Computed values

According to PET-OMAD-S (machine-learned potential), zinc-blende CdTe (F-43m) has a longitudinal acoustic velocity (polycrystalline average) of 3.188 km/s, a transverse wave speed cT in a polycrystalline solid of 1.534 km/s and a Debye temperature (elastic) of 158.0 K. Experiment gives it a longitudinal speed of sound of 3.08 km/s, a transverse speed of sound of 1.7 km/s (zincblende, 300 K) and a Debye temperature of 160 K (calorimetric, limit T to 0 K).

According to r2SCAN, tetragonal BaCu₂O₂ (I4₁/amd) ((100) in-plane biaxial strain of -4.5%, no out-of-plane cell relaxation) has an average nearest-neighbour interatomic distance of 1.929 Å, a shortest Ba nearest-neighbour distance of 2.450 Å and a longest center-to-vertex distance in the Ba coordination polyhedron of 2.863 Å.

According to PBE, hexagonal LiC (P-6m2) has a mean atomic volume of 8 Å^3/atom. In the lab, LiC (Immm) shows a volume of 11.99 Å³/atom (diffraction).

At the PET-OMat-S (machine-learned potential) level, AlGaO3 (R-3) (+3% biaxial strain in the (0001) plane) shows a mean atomic volume of 10 Å^3/atom.

At the PBE level, alpha-GaAsO₄ (biaxial ε∥ = +2%, (0001) plane) shows a conduction-band effective mass of 0.45 m_e.

At the PBE level, alpha-Cr (remark: doubtful) shows a mean atomic volume of 12 Å^3/atom. When Cr (Im-3m) is measured, the volume is 11.99 Å³/atom (diffraction).

At the GFN1-xTB (tight binding) level, BN (Fmm2) (at 4 GPa) shows a mean atomic volume of 8 Å^3/atom. As measured, BN (F-43m) at ambient pressure has a volume of 5.91 Å³/atom (diffraction).

At the MACE-MPA-0 (machine-learned potential) level, trigonal Hf₅NbC₂N₄ (P-3m1) shows a softest optical mode frequency at q = 0 (negative if unstable) of 66.33 cm^-1.

According to WC, KCuH3 (I4/mcm) (+2.4% uniaxial strain along [110]) (remark: doubtful: it relaxed to a cell whose proportions differ from the given one's by over 8%) has a softest optical mode frequency at q = 0 (negative if unstable) of 74.96 cm^-1.

According to GFN1-xTB (tight binding), cubic ordered Sn₀.₁₂₅Si₀.₃₇₅Ge₀.₅ (P-43m) has a mean atomic volume of 24 Å^3/atom.

According to HSE06, ZrHf2S4Se2 (P3m1) has a computed energy gap of 1.1 eV.

According to PBE, hexagonal CaCo₆B₄ (P6/mmm) has a total magnetic moment per atom of 0.1 μB per atom.

At the PBEsol level, trigonal ordered Ta₀.₅Nb₀.₅N (P3m1) (under uniaxial strain of -2% in the [11-20] direction) shows a mean atomic volume of 10 Å^3/atom.

At the PBEsol level, orthorhombic TiVGe₂ (Pmmm) shows a softest optical mode frequency at q = 0 (negative if unstable) of 31.43 cm^-1.

At the GFN1-xTB (tight binding) level, orthorhombic ordered Hf₀.₂₅Ti₀.₇₅O₂ (Cmmm) (under uniaxial strain of -1.5% in the [010] direction) shows a computed energy gap of 1.4 eV.

According to PBE+D3(BJ), SnPtS4 (P2/m) has an average nearest-neighbor distance at the 6-coordinate Sn site of 2.571 Å.

At the r2SCAN level, trigonal Au₄Cu₅Sn₃ (P3m1) shows an electronic density of states near the Fermi level (within about 0.4 eV) of 0.240 states/eV per atom.

According to PBE+U, K2NiTe2O6 (R-3m) has an E_f of -1.6 eV/atom.

At the PET-OMAD-S+D3(BJ) (machine-learned potential) level, rhombohedral K₃SbS₄ (R3c) shows a bulk modulus K of 22 GPa.

At the r2SCAN level, tetragonal MgLaLuO₄ (I4mm) (external pressure of 12 GPa) shows a computed smallest direct gap of 3.378 eV.

At the PET-OMAD-S (machine-learned potential) level, trigonal In₂GaTe₃ (P-3m1) shows a mean atomic volume of 27 Å^3/atom.

At the r2SCAN level, wurtzite Si₀.₅Ge₀.₅ shows a hole eff. mass (directional harmonic avg.) of 0.181 m_e, an isotropic shear modulus μ (Hill approximation) of 62.78 GPa, a polycrystalline Young's modulus (Hill) of 151.1 GPa, an elastic constant C11 of 178.8 GPa and an elastic constant C12 of 45.61 GPa.

At the r2SCAN level, rhombohedral GaAl₄PAs₄ (R3m) (biaxial ε∥ = -2%, (0001) plane) shows a softest optical mode frequency at q = 0 (negative if unstable) of 51.97 cm^-1.

At the r2SCAN level, trigonal MoReS₂Se₂ (P3m1) shows an electronic density of states near the Fermi level (within about 0.2 eV) of 0.467 states/eV per atom.